Computed values

Experimentally, Fe3Pt (Pm-3m) has a volume of 12.97 Å³/atom (diffraction). With HSE06+D3, we obtain for L12 Fe3Pt in Pm-3m a volume of 13 Å³/atom.

Experiment gives Cu3N (Pm-3m) a volume of 13.87 Å³/atom (diffraction). Calculations on anti-ReO3 Cu₃N with BLYP yield a volume of 15 Å³/atom.

When PbB4O7 (Pmn21) is measured, the volume is 8.58 Å³/atom (293 K, diffraction). Calculations on orthorhombic PbB₄O₇ in No. 31 with r²SCAN+D3 yield a volume of 8 Å³/atom.

In the lab, CdSe (P63mc) shows a volume of 28.05 Å³/atom (diffraction). With r2SCAN meta-GGA, we obtain for zinc-blende CdSe a volume of 29 Å³/atom.

In the lab, FeTiO3 (R-3) shows a volume of 10.53 Å³/atom (diffraction). Calculations on ilmenite (FeTiO₃) with rev-vdW-DF2 yield a volume of 10 Å³/atom.

Experiment gives InI (Cmcm) a volume of 37.35 Å³/atom (diffraction). With PET-OMat (a learned potential that was trained on PBE), at its own relaxed structure and not DFT's, we obtain for orthorhombic indium iodide (InI) in No. 63 a volume of 39 Å³/atom.

Measurements on K2Cd(CN)4 (Fd-3m) find a volume of 24.06 Å³/atom (diffraction). With SCAN, we obtain for K2Cd(CN)4 in Fd-3m a volume of 24 Å³/atom.

Experiment gives EuO (Fm-3m) a volume of 17.01 Å³/atom (diffraction). Calculations on rock-salt EuO with BEEF-vdW yield a volume of 17 Å³/atom.